DFT results

WC gives Ca₂GaNbO₆ (I4/m, #87) (remark: doubtful: it includes the strain energy of another functional's geometry) a formation enthalpy of -2.77 eV per atom.

DFT (LDA) predicts that Mg8Pt4Pd2ZnAu (P2/m) (remark: doubtful: it includes the strain energy of another functional's geometry) has a formation enthalpy of -0.71 eV per atom.

DFT (r2SCAN) predicts that WAl2OF5 (I4mm) has a formation enthalpy of -1.85 eV per atom.

SevenNet-0 (machine-learned potential) gives W₂MnTe₄Se₂ (P3m1, #156) (remark: not the ground state; doubtful: it includes the strain energy of another functional's geometry) a formation enthalpy of -0.21 eV per atom.

TPSS gives MgBe₄SSe₄ (R3m, #160) a formation enthalpy of -0.92 eV per atom.

WC predicts that MgZn₅S₆ (P3m1, #156) (remark: doubtful: it includes the strain energy of another functional's geometry) has a formation enthalpy of -0.91 eV per atom.

r2SCAN+D3(BJ)-ATM gives Li₂Ga₂SiS₆ (Cc, #9) a formation enthalpy of -1.13 eV per atom.

DFT (r2SCAN) predicts that MgMn₂Hg₂Te₅ (Imm2, #44) has a formation enthalpy of -0.51 eV per atom.

DFT-PBEsol gives In₂GaBAs₄ (I4̄2m, #121) a formation enthalpy of -0.05 eV per atom.

DFT (LDA) gives Cd3Mg3S2Se4 (P3m1) (remark: doubtful: it includes the strain energy of another functional's geometry) a formation enthalpy of -0.94 eV per atom.

DFT (LDA) gives TaSn₃Se₆Te₂ (P6̄m2, #187) (remark: doubtful: it includes the strain energy of another functional's geometry) a formation enthalpy of -0.19 eV per atom.

DFT-PBEsol predicts that BaMn₂PAs (I4mm, #107) has a formation enthalpy of -0.72 eV per atom.

DFT (r2SCAN) predicts that CdGd₃O (R3̄m, #166) has a formation enthalpy of -1.37 eV per atom.

DFT (r2SCAN) predicts that LaCrO₃ (Imma, #74) has a formation enthalpy of -3.19 eV per atom. Experimentally, LaCrO3 (Pnma) has a formation enthalpy of -1536 kJ/mol, or -3.184 eV/atom (298.15 K, from solid-state cell emf measured at 875-1175 K).

PET-OMAD-S (machine-learned potential) predicts that Cs₃Rb₂AuSbP (R3m, #160) has a formation enthalpy of -0.41 eV per atom.

RPA@r2SCAN gives HgAl₂O₄ (P4̄2m, #111) (remark: doubtful: it includes the strain energy of another functional's geometry) a formation enthalpy of -2.36 eV per atom.

DFT-PBEsol predicts that MnRu₄Ge₃ (I4/mmm, #139) has a formation enthalpy of -0.25 eV per atom.

MACE-MPA-0 (machine-learned potential) predicts that Mn₂STe (Pmc2₁, #26) has a formation enthalpy of -0.32 eV per atom.

DFT (r2SCAN) gives Ca₂MgHgSb₄ (I4̄m2, #119) a formation enthalpy of -0.65 eV per atom.

rSCAN gives Ta₃Mo₄ (R3m, #160) (remark: doubtful: it includes the strain energy of another functional's geometry) a formation enthalpy of -0.14 eV per atom.

MS-B86bl predicts that FeCo₄Ga₃ (R3̄m, #166) (remark: doubtful: it includes the strain energy of another functional's geometry) has a formation enthalpy of -0.31 eV per atom.

MS-PBEl gives Pt₄Te (P4̄2₁c, #114) a formation enthalpy of 0.06 eV per atom.

DFT (r2SCAN) gives Hf₂LuCo₉ (R3̄m, #166) (remark: doubtful: the cells may be in different spin or electronic states, so their differences needn't come from the stated change) a formation enthalpy of -0.23 eV per atom.

hybrid DFT (HSE06) gives Rh₂Ga₂Sn (P3̄m1, #164) a formation enthalpy of -0.63 eV per atom.